First-principles data

crystal, space group, system, method, remark, result, experiment
Sc3InO6, R-3, -, DFT-HSE06, -, calculated smallest valence-to-conduction band gap at the same k-point 5.490 eV, -
ordered RuP0.5As0.5, Pmc2_1, +6.75% shear strain between [010] and [001], PW91, -, electronic DOS in a window of about ±0.2 eV centered on the Fermi energy 0.552 states/eV per atom, -
siderite (FeCO3), -, "+3% uniaxial strain along [1-100], other dimensions held", DFT-PBEsol, -, calculated VBM–CBM gap 0.0 eV, -
MoSeTe, P-6m2, -2% biaxial strain in the (0001) plane, HSE06@PBE, -, calculated smallest valence-to-conduction band gap at the same k-point 1.388 eV, -
MgGeNAs, P3m1, on the lattice of MgGeNSb, MACE-MPA-0 (machine-learned potential), -, frequency of the lowest Γ-point optical mode (negative values denote imaginary frequencies) 135.4 cm⁻¹, -
CoAl3, P4/mmm, -, EAM (force field), -, bulk elastic modulus 87 GPa, -
YSc3N, Pm-3m, -, DFT-r2SCAN, -, formation energy from the elements -0.6 eV/atom, -
ordered Na2Mo0.5W0.5O4, F-43m, +1.2% uniaxial strain along [110], DFT-PBEsol, -, average volume per atom 14 Å³ per atom, -
ordered Sn0.125Si0.875C, P3m1, -2% uniaxial strain along [0001], GFN1-xTB (tight binding), -, average volume per atom 11 Å³ per atom, -
Zn3CTe, Pmmm, at 4 GPa, PW91, -, electronic DOS in a window of about ±0.2 eV centered on the Fermi energy 0.202 states/eV per atom, -
InCu2ScO4, P2/m, +1% biaxial strain in the (001) plane, DFT-PBE, -, average volume per atom 14 Å³ per atom, -
ScBN2, P4/mmm, -, PET-OMAD-S (machine-learned potential), -, bulk elastic modulus 233 GPa, -
GaAlSb2, Cm, -1% biaxial strain in the (001) plane, PET-OMAD-S (machine-learned potential), -, average volume per atom 23 Å³ per atom, -
hexagonal close-packed Pd, -, -, DFT-PBEsol, -, Debye temperature from elastic constants 263.8 K, "Pd (phase not stated): Debye temperature 275 K (calorimetric, from data near half the Debye temperature)"
Al3NiPtRu, P4mm, -, MACE-MPA-0 (machine-learned potential), -, bulk elastic modulus 189 GPa, -
L10 PdMn, P4/mmm, -, DFT-PBE, doubtful, formation energy from the elements -0.3 eV/atom, -
Mo2WN3, P-6m2, -, DFT-r2SCAN, -, average volume per atom 10 Å³ per atom, -
SC16 GaAs, Pa-3, at 3 GPa, GFN1-xTB (tight binding), -, average volume per atom 21 Å³ per atom, GaAs (F-43m) at ambient pressure: volume 22.59 Å³/atom (diffraction)
SnFe4Ti2C, P4/mmm, -, DFT-PBEsol, -, unit-cell parameter a 3.977 Å; c lattice constant 5.785 Å; calculated density 8.162 g/cm³; average distance from each atom to its closest neighbor 2.419 Å; shortest bond length from Sn to its first coordination sphere 2.548 Å; maximum first-shell bond length around tin 2.893 Å, -
GaCr2AuO4, C2/m, +1% biaxial strain in the (001) plane, DFT-PBEsol, not the ground state, magnetic moment 0.7 μ_B/atom, -
CsTaS3, P63mc, "+2% biaxial strain in the (0001) plane, other dimensions held", DFT-PBEsol, -, calculated smallest valence-to-conduction band gap at the same k-point 0.336 eV, -
ordered Hf0.75Zr0.25O2, P-42m, -3% uniaxial strain along [001], DFT-r2SCAN, -, static relative permittivity 58, -
tausonite (TiSrO3), -, +2% biaxial strain in the (111) plane, GLLB-SC, -, calculated VBM–CBM gap 3.6 eV, "unstrained TiSrO3 (perovskite, Pm-3m): band gap 3.27 eV"
Ruddlesden-Popper SnBa2O4, -, -, vdW-DF-C09, without LO-TO splitting, highest optical phonon frequency at Γ 619 cm⁻¹, -
ordered Hf0.5Ti0.5Cl4, P2, "+3% uniaxial strain along [001], other dimensions held", PBE+D3(BJ), -, total energy per atom referenced to zero strain 1.165 meV per atom; uniaxial stress (tension positive) 0.433 GPa, -
K6ZnTe4, P63mc, -, DFT-PBE, -, formation energy from the elements -1.0 eV/atom, -
Na2AgBi3S6, C2/m, -0.5% biaxial strain in the (001) plane, DFT-HSE06, "doubtful: the step to a band edge, which was taken from another method's bands, may not hold here", calculated smallest valence-to-conduction band gap at the same k-point 2.033 eV, -
scheelite NbLaO4, -, +1% biaxial strain in the (001) plane, PET-MAD-S 1.6+D3(BJ) (machine-learned potential), without LO-TO splitting, highest optical phonon frequency at Γ 756 cm⁻¹, "unstrained NbLaO4 (monoclinic fergusonite, C2/c): highest zone-centre phonon 803.4 cm⁻¹ (powder, 300 K, Raman spectroscopy)"
Pb2ScSbO6, P4/mmm, at 2 GPa, CHGNet 0.3.0 (machine-learned potential), -, average volume per atom 14 Å³ per atom, -
ZrGeSb, P4/nmm, -, DFT-PBEsol, -, average volume per atom 20 Å³ per atom, -
PdPb2O3, Immm, -, DFT-PBE, without LO-TO splitting, highest optical phonon frequency at Γ 550 cm⁻¹, -
Pb3ZrPtSe7, I4mm, -, DFT-r2SCAN, -, electronic DOS in a window of about ±0.4 eV centered on the Fermi energy 0.298 states/eV per atom, -